First-principles data

1. Pb$_2$TeO$_5$ [#12]: LAK formation energy -1.34 eV/atom
2. TiZrO$_4$ [#115]: GW (G₀W₀@PBE) calculated band gap 3.81 eV; vs lab value: TiZrO4 (alloy, Pbcn): band gap = 3.65 eV (diffuse reflectance at room temperature)
3. In6GaSb7 [R3m], -1.6% biaxial strain in the (0001) plane: PET-OMAD-S (machine-learned potential) volume 33.0 Å³/atom
4. hcp Al [P63/mmc], -2.4% biaxial strain in the (0001) plane: GGA-PBE lattice constant a 2.788 Å, lattice constant c 4.823 Å, density 2.759 g/cm³, mean distance to the nearest neighbour 2.788 Å, shortest distance from Al to its first shell of neighbours 2.788 Å, longest distance from Al to its first shell of neighbours 2.899 Å; vs lab value: unstrained Al (phase not stated): density = 2.7 g/cm³ (4.2 K, 99.7% purity)